First-principles data

Measurements on GaTe (C2/m) at ambient pressure find a volume of 29.94 Å³/atom (diffraction). According to HISS, rock-salt GaTe (space group Fm-3m) (at a pressure of 2 GPa) has a volume of 24.1 Å³/atom.
According to r2SCAN, MnH2 (space group I4/mmm) (at a pressure of 15 GPa) (remark: not the ground state) has a volume of 5.8 Å³/atom.